Bi₃GeSbTe₇ in P3m1 / DFT-LDA / mean electron mass: 0.11 electron masses
Si₆TaTiV in P2 / r²SCAN / lattice constant a: 4.663 Å / lattice constant b: 6.478 Å / lattice constant c: 4.688 Å / density: 6.050 g/cm³ / mean distance to the nearest neighbour: 2.514 Å / β of the conventional cell: 119.7 °
NiZr₂ in I4/mcm, -2.4% (001) biaxial strain / PET-OMat-S (machine-learned potential) / volume: 18.1 Å³ per atom [observed: unstrained NiZr2 (I4/mcm): volume 18.32 Å³/atom (diffraction)]
C₅NbSi₄ in P3m1 / GGA-PBE / lowest optical phonon at the zone centre (negative if imaginary): 48.21 cm⁻¹
CdN₂RbY in Ima2 / GGA-PBE (remark: doubtful: it includes the strain energy of another functional's geometry) / energy relative to the P-4m2 order: 95.53 meV/atom
rutile O₂Ru, +2.4% (001) biaxial strain, out-of-plane dimension fixed / GFN1-xTB (tight binding) / energy relative to the unstrained cell: 14.96 meV/atom / mean in-plane stress, positive in tension: 8.021 GPa
LiBr in Fm-3m, on the lattice of LiCl / GGA-PBEsol / static permittivity: 7.5 [observed: unstrained LiBr (NaCl type, Fm-3m): static permittivity 13.2 (infrared reflectivity oscillator fit)]
FeNi₆Pt in P4/mmm, -4.5% (001) biaxial strain / DFT-LDA / density of states within about 0.2 eV of the Fermi level: 1.315 states/eV per atom / spin polarisation near the Fermi level: -56.69 % / largest spin moment on one atom: 2.642 μB
MoSSe₃W in P3m1, -3% (0001) biaxial strain / PBE+D3(BJ) / volume: 18.3 Å³ per atom
Se₂W, 2D sheet / r²SCAN / electron affinity: 3.69 eV
Sn3Zn2O5 in R-3m / MACE-MPA-0 (machine-learned potential) / energy of formation: -1.04 eV per atom
VN in Fm-3m, on the lattice of NbN / GGA-PBE (remark: doubtful) / net moment: 0.56 μB per atom